Simulation summary

compound; symmetry; system; theory; remark; top optical phonon [cm⁻¹]; experiment
CoFe; P6̄m2, No. 187; -1.5% biaxial strain parallel to (0001), zero out-of-plane strain; MEAM (force field); without LO-TO splitting; 325; -
YSc2N3; P-3m1; -; MACE-MPA-0 (machine-learned potential); without LO-TO splitting; 626; -
ordered Na₀.₅Li₀.₅ScSe₂; P4/mmm, No. 123; -; PET-OMAD-S (machine-learned potential); without LO-TO splitting; 309; -
ordered Ta₀.₅Nb₀.₅O₂; Cmmm, No. 65; -; CHGNet 0.3.0 (machine-learned potential); without LO-TO splitting; 474; -
Mg₄CdZnO₆; P2/m, No. 10; P = 16 GPa; DFT (PBEsol); without LO-TO splitting; 672; -
yttrium trifluoride; P3̄m1, No. 164; P = 12 GPa; DFT (PBEsol); without LO-TO splitting; 523; YF3 (Pnma) at ambient pressure: highest zone-centre phonon = 514 cm⁻¹ (295 K, polarized Raman)
MgGeO2; Pmn21; -; SevenNet-0 (machine-learned potential); "doubtful: it relaxed to a cell whose proportions differ from the given one's by over 8%; without LO-TO splitting"; 762; -
ordered TiSn₀.₅Si₀.₅O₄; Pmmm, No. 47; -; SevenNet-0 (machine-learned potential); without LO-TO splitting; 814; -
Ga2Al3P4As; R3m; -; DFT (PBEsol); without LO-TO splitting; 463; -
cristobalite-type boron arsenate; I4̄, No. 82; -; CHGNet 0.3.0 (machine-learned potential); without LO-TO splitting; 873; -
K₃Mo₂O₇Cl; P6₃/mmc, No. 194; -; PET-OMat-S (machine-learned potential); without LO-TO splitting; 913; -
ZrGeSiO₆; P2, No. 3; -; rigid-ion Morse (force field); without LO-TO splitting; 1073; -
Ta2NbP3; Amm2; -; SevenNet-0 (machine-learned potential); without LO-TO splitting; 296; -
HfMo₃N₄; C2/m, No. 12; -; MACE-MPA-0 (machine-learned potential); without LO-TO splitting; 577; -
CoPtNi₂; R3̄m, No. 166; -; PET-OMat-S (machine-learned potential); without LO-TO splitting; 282; -
boron phosphide; P6₃mc, No. 186; P = 10 GPa; r2SCAN+D4; without LO-TO splitting; 867; BP (zinc blende, F-43m) at ambient pressure: highest zone-centre phonon = 794 cm⁻¹ (300 K, Raman scattering)
Ta₃Al₅; Pmmm, No. 47; -; PET-OMAD-S (machine-learned potential); without LO-TO splitting; 357; -
delta′-NbN; P63/mmc; -; MACE-MPA-0 (machine-learned potential); without LO-TO splitting; 613; -
Al2AsP; P-4m2; +1.5% uniaxial strain along [001]; DFT-LDA; without LO-TO splitting; 416; -
bismuth(III) telluride; R3̄m, No. 166; (0001)-plane biaxial strain: -1.6%; DFT-LDA; without LO-TO splitting; 145; unstrained Bi2Te3 (tetradymite, R-3m): highest zone-centre phonon = 134 cm⁻¹ (Raman spectroscopy)
Zr₅Al₂C₃; R3̄m, No. 166; -; SevenNet-l3i5 (machine-learned potential); without LO-TO splitting; 594; -
LiCuClBr; P3m1, No. 156; -; PET-MAD-S 1.6 (machine-learned potential); without LO-TO splitting; 371; -
MgZnO2; P3m1; +1% biaxial strain in the (0001) plane; PET-OMat-S (machine-learned potential); without LO-TO splitting; 506; -
In₂GaSb₂Bi; Imm2, No. 44; -; DFT (PBEsol); without LO-TO splitting; 192; -